| crystal | symmetry | case | theory | remark | work function [eV] | measured |
|---|---|---|---|---|---|---|
| NiZnSn8 | C222 | (100) surface, 12.9 Å film | PBEsol | - | 4.0 | - |
| WMoSi4 | Cmmm | (100) surface, 6.8 Å film | r2SCAN | - | 4.2 | - |
| monoclinic CoGe(100) surface | - | slab thickness = 17.1 Å | PBEsol | - | 4.6 | - |
| MoP4 (molybdenum phosphide) | C2/c, No. 15 | (001) face, slab thickness = 11.0 Å | LDA | - | 5.3 | - |
| ordered W0.6Mo0.4(010) surface | Fmmm, No. 69 | slab thickness = 6.7 Å | PBEsol | - | 4.9 | - |
| CoWP (cobalt tungsten phosphide) | Pnma, No. 62 | (001) face, slab thickness = 13.4 Å | revPBE | - | 3.9 | - |
| VNiP | F-43m | (110) surface, 9.5 Å film | PBE | - | 4.1 | - |
| Cd | - | (111) film, about 13 Å thick, with Sn for the outermost Cd | PBEsol | doubtful | 3.9 | - |
| CoP (cobalt phosphide) | Pnma, No. 62 | (100) face, slab thickness = 5.0 Å | LDA | - | 5.2 | - |
| AuInSn2 | P4/mmm | (110) surface, 4.8 Å film | PBE | - | 4.2 | - |
| SrSi (strontium silicide) | Cmcm, No. 63 | (100) face, slab thickness = 9.4 Å | LDA | - | 3.4 | - |
| PtPdTe4 | C2/m | (010) surface, 6.1 Å film | LDA | - | 5.2 | - |
| tetragonal FeTe | P4/nmm, No. 129 | ultrathin sheet, number of layers: 1 | rev-vdW-DF2 | - | 4.5 | FeTe (P4/nmm): work function = 4.43 eV (film, 10 layers, (001) face, UPS) |
| rutile VO2(100) surface | P4_2/mnm, No. 136 | slab thickness = 4.5 Å | PBEsol | - | 5.4 | VO2 (P21/c): work function = 4.81 eV |
| Ti-Nb-Ru compound TiNbRu2 | Fm-3m, No. 225 | (110) face, slab thickness = 6.6 Å | PBEsol | - | 4.6 | - |
| ZrTe2 (zirconium telluride) | P-3m1, No. 164 | ultrathin sheet, 2-layer-thick film | optB88-vdW | - | 5.1 | - |